Benchmark for Ca2ZnGe2O7 (P-421m)

Volume: calculated: rigid-ion Morse (force field) 14.31 Å³/atom; MACE-MPA-0 (machine-learned potential) 14.15 Å³/atom; DFT (r2SCAN) 13.6 Å³/atom; hybrid DFT (HSE06) 13.77 Å³/atom; r2SCAN+rVV10 13.43 Å³/atom; DFT (PBEsol) 13.64 Å³/atom | expt.: 13.66 Å³/atom (diffraction)
Lattice constant a: calculated: DFT (r2SCAN) 7.972 Å | expt.: 7.95 Å (diffraction)
Lattice constant c: calculated: DFT (r2SCAN) 5.166 Å | expt.: 5.186 Å (melilite type, high-temperature polymorph, average structure of incommensurate phase)